Computed values

ordered Cs₀.₅Rb₀.₅NiCl₃ in #187 by DFT-LDA → calculated energy gap 0.82 eV
Si₂CSn in #8 by r²SCAN → density of states N(E) averaged over approximately E_F ± 0.4 eV 0.207 states/eV per atom
Li4NH in I41/a by RPBE → calculated energy gap 1.94 eV
2H-CuGaO2 in P63/mmc, neutral O vacancy, 32-atom cell, from the pure elements by GGA-PBEsol → ΔE_f 4.63 eV
Y3ScO6 in R3 by GGA-PBEsol → a-axis lattice constant 5.641 Å, lattice parameter c 14.66 Å
fcc Rh(001), thickness t = 7.7 Å by PW91 → density of states N(E) averaged over approximately E_F ± 0.2 eV 2.069 states/eV per atom
AuBe5-type HfNi₅, neutral Hf-on-Ni antisite defect (16-fold site), 24-atom supercell by GGA-PBEsol → density of states N(E) averaged over approximately E_F ± 0.4 eV 0.845 states/eV per atom
Al4PBi2Sb in P3m1, (11-20) surface, 10.8 Å film by GGA-PBE → specific surface energy 0.29 J/m^2
1T-TiSe₂ by DFT-LDA → density of states N(E) averaged over approximately E_F ± 0.2 eV 0.324 states/eV per atom, mean magnitude of the group velocity on the Fermi surface 4.523 10⁵ m/s
CGeSi₆(112̄0) in #156, thickness t = 7.4 Å by GGA-PBE → electron affinity 4.43 eV
alpha-CsHF₂, neutral missing Cs atom, 32-atom cell, chemical potentials of the pure elements by GGA-PBEsol (remark: doubtful: it includes the strain energy of another functional's geometry) → ΔE_f 6.50 eV
Ga₃As₂Sb(112̄0) in #156, thickness t = 8.2 Å by vdW-DF-cx → ionization potential (IP) 4.85 eV
TiSn₃S₈ in #166, neutral missing Sn atom, 24-atom cell, chemical potentials of the pure elements by DFT-LDA (remark: doubtful: it includes the strain energy of another functional's geometry) → ΔE_f 1.92 eV
Ca2NI in R-3m, (11-20) surface, 3.8 Å film by GGA-PBEsol → average nearest-neighbor distance ⟨d_NN⟩ 2.464 Å, slab thickness between the outermost nuclei 2.887 Å, minimum distance between any two atoms 2.209 Å
CdPSe₃ in #148 by HSE → calculated minimum direct band gap 2.312 eV
wurtzite CdS by Stillinger-Weber (force field) → average volume per atom 24.8 Å³/atom; vs expt.: volume = 25.12 Å³/atom (diffraction)
layered LiCoO2 in R-3m, P substituting for O, 1 in 14 by HSEsol (remark: doubtful) → calculated largest energy gap near the Fermi level 1.546 eV
C40 NbSi2 in P6222, (0001) surface, 6.6 Å film by GGA-PBE (remark: doubtful: it includes the strain energy of another functional's geometry) → specific surface energy 2.26 J/m^2
InBi in #71 by GGA-PBEsol → density of states N(E) averaged over approximately E_F ± 0.4 eV 0.480 states/eV per atom
TaMoC₂(100) in #44, thickness t = 7.4 Å by GGA-PBEsol → average nearest-neighbor distance ⟨d_NN⟩ 2.110 Å, slab thickness between the outermost nuclei 5.781 Å, minimum distance between any two atoms 1.994 Å
Ni3Te2 in P21/m, (010) surface, 11.5 Å film by WC (remark: doubtful: it includes the strain energy of another functional's geometry) → specific surface energy 1.03 J/m^2
CsAlO₂ in #227, neutral missing Cs atom, 32-atom supercell by DFT-LDA → average nearest-neighbor outward relaxation at the defect site -0.079 Å, displacement d_max of the most displaced host atom 0.447 Å
trigonal Cs3Sb2Br9 in P-3m1, Mg substituting for Sb, 25% Mg by HSEsol (remark: doubtful) → net μ_spin per cell 1 μ_B
YSc2Al3N6 in C2, neutral N interstitial, 36-atom cell by HSE → calculated largest energy gap near the Fermi level 0.934 eV, calculated energy gap between occupied and unoccupied states 0.501 eV, net μ_spin per cell 0.999 μ_B, largest atomic spin magnetic moment 0.231 μ_B
CdGeO₃(112̄0) in #167, thickness t = 10.6 Å by rev-vdW-DF2 (remark: doubtful: the cells may differ in a second way, such as a distortion that only some of them made, so their differences needn't come from the stated change) → electron affinity 5.35 eV
HfZrTiN₃ in #44 by rVV10 → density of states N(E) averaged over approximately E_F ± 0.2 eV 0.383 states/eV per atom
Mg₂InSn in #65 by GGA-PBE → mean interatomic distance between magnesium and its 12 nearest neighbouring atoms 3.235 Å
ordered Ta₀.₅Nb₀.₅Sb(100) in #44, thickness t = 3.7 Å by DFT-LDA → DOS at the Fermi level 1.444 states/eV per atom
Nb₂CN(100) in #44, thickness t = 7.5 Å by SevenNet-0 (machine-learned potential) → specific surface energy 1.98 J/m^2
NaCl-type InTe, substitutional Se impurity at the Te site, 1/16 substitution by RPBE → density of states N(E) averaged over approximately E_F ± 0.4 eV 0.454 states/eV per atom
Ga₃Al₃AsP₅ in #1, substitutional Pb impurity at the Al site (site 1 of 3), 1/9 substitution by GGA-PBEsol (remark: doubtful: the moment doesn't fit the electron count, so bands are partly filled on this k-mesh) → net μ_spin per cell 0.823 μ_B, largest atomic spin magnetic moment 0.086 μ_B
CaMnSi in #129 by GGA-PBE → net magnetization 0.66 μB/atom